Computed values

| Compound | Symmetry | System | Functional | Remark | Result | experiment |
|---|---|---|---|---|---|---|
| rhombohedral Nb₂Cr₃Co | #166 | neutral Nb vacancy (V_Nb), 24-atom cell | r²SCAN | - | electronic DOS in a window of about ±0.4 eV centered on the Fermi energy 1.161 states/eV per atom | - |
| TlF3 | Pnma | - | HSE | - | cell volume per atom 13 Å3/atom | volume 12.25 Å³/atom (diffraction) |
| orthorhombic ScZnIn₂ | #63 | (001) surface, 5.0 Å film | r²SCAN | - | surface energy σ 0.7 J/m2 | - |
| tetragonal RuNi₈ | #139 | neutral Ni vacancy (V_Ni) (next to 10 Ni and 2 Ru), 27-atom cell | r2SCAN+rVV10 | - | electronic DOS in a window of about ±0.4 eV centered on the Fermi energy 0.962 states/eV per atom; spin polarisation near the Fermi level -54.90 %; total spin magnetic moment of the cell 21.94 Bohr magnetons; maximum local spin moment 1.670 Bohr magnetons | - |
| FeCo2B | - | (010) film, about 10 Å thick, with Pd for the outermost Co | GGA-PBEsol | - | magnetic moment 0.9 μB/atom | - |
| tetragonal CsAlTe₂ | #140 | - | PET-MAD-S 1.6 (machine-learned potential) | - | C44 9.75 GPa; VRH Poisson's ratio 0.256; isotropic aggregate VP 2.704 km s⁻¹; shear sound speed (polycrystalline) 1.549 km s⁻¹; Debye temperature (elastic) 152.9 K | - |
| Y8As4PSe3 | R-3m | neutral As interstitial, 32-atom cell | GGA-PBEsol | - | electronic DOS in a window of about ±0.4 eV centered on the Fermi energy 0.291 states/eV per atom | - |
| orthorhombic PbSi₂Ge₃ | #20 | - | GGA-PBEsol | - | bulk modulus B0 64 GPa | - |
| monoclinic ordered LiGaSe₀.₅Te₁.₅ | #5 | - | MACE-MPA-0+D3(BJ) (machine-learned potential) | - | G_VRH 13.64 GPa; polycrystalline Young's modulus (Hill) 36.29 GPa; frequency of the highest optical mode at Γ in the computed cell 368.5 cm^-1; VRH Poisson's ratio 0.330; isotropic aggregate VP 3.382 km s⁻¹; shear sound speed (polycrystalline) 1.702 km s⁻¹ | - |
| cubic ordered Ta₀.₂₅Nb₀.₇₅Co₂Al | #221 | - | GGA-PBEsol | - | magnetic moment 0.5 μB/atom | - |
| Ca2Au2Al | - | (100) film, about 15 Å thick (on the ordered crystal's own axes), with Hg for the outermost Au | GGA-PBEsol | - | electronic DOS in a window of about ±0.2 eV centered on the Fermi energy 0.606 states/eV per atom | - |
| CaGeO3 | R-3 | - | SevenNet-l3i5+D3(BJ) (machine-learned potential) | - | cell volume per atom 12 Å3/atom | CaGeO3 (Pnma): volume 10.32 Å³/atom (diffraction) |
| tetragonal NiAlS₂ | #122 | (110) surface, 3.7 Å film | HSEsol | doubtful: this k-mesh is coarse for a metal | electron affinity 3.5 eV | - |
| cubic HfMn | #227 | Y dopant on a Hf site (Y_Hf), 1 in 12 | PET-OMat-S (machine-learned potential) | - | energy of substitution 1.1 eV | - |
| FrMnBr3 | P63/mmc | (10-10) surface, 13.2 Å film | HSE | not the ground state | surface energy σ 0.1 J/m2 | - |
| tetragonal ScNbPd₆ | #123 | Ni dopant on a Pd site (Ni_Pd) (next to 4 Nb and 8 Pd), 1 in 24 | r²SCAN | - | energy of substitution 0.4 eV | - |